Simulation summary

Crystal & Space group & Case & Functional & Result & expt. \\
\hline
CoPt₃ & C2/m, no. 12 & +1.2% biaxial strain in the (001) plane & r2SCAN meta-GGA & DOS near E_F (about ±0.2 eV) 0.926 states/eV per atom; average v_F 3.807 10⁵ m/s; spin polarisation of the electronic states near the Fermi level -37.44 %; highest spin moment of any atom 2.251 μB; E_strained − E_unstrained 4.028 meV/atom; average in-plane stress (tensile positive) 3.756 GPa & unstrained CoPt3 (Pm-3m): ordered moment 1.64 μB (for Co, polarized neutron diffraction) \\
AgPt & P4/nmm, no. 129 & - & vdW-DF-cx & DOS near E_F (about ±0.2 eV) 0.867 states/eV per atom; average v_F 4.072 10⁵ m/s & - \\
HfV₂S₂Se₄ & P3m1, no. 156 & - & SCAN+rVV10 & DOS near E_F (about ±0.2 eV) 0.362 states/eV per atom; spin polarisation of the electronic states near the Fermi level 81.57 %; highest spin moment of any atom 1.400 μB & - \\
Ta₂PdSb₃ & P-4m2, no. 115 & on the lattice of Zr2PdSb3 & AM05 & DOS near E_F (about ±0.2 eV) 0.735 states/eV per atom & - \\
AlB2-type niobium diboride & P6/mmm, no. 191 & +2.4% shear strain between [11-20] and [0001] & DFT (PBEsol) & DOS near E_F (about ±0.2 eV) 0.333 states/eV per atom; average v_F 8.310 10⁵ m/s; E_strained − E_unstrained 3.987 meV/atom; σ_shear 5.778 GPa & - \\
P2Sb2S3 & R-3m & - & DFT-LDA & DOS near E_F (about ±0.2 eV) 0.259 states/eV per atom & - \\
MgHfPtZn & F-43m & +1.5% biaxial strain in the (001) plane, other dimensions held & rSCAN & DOS near E_F (about ±0.2 eV) 0.448 states/eV per atom; average v_F 4.622 10⁵ m/s & - \\
Cd2GeSiBi4 & I-4 & - & WC & DOS near E_F (about ±0.2 eV) 0.085 states/eV per atom & - \\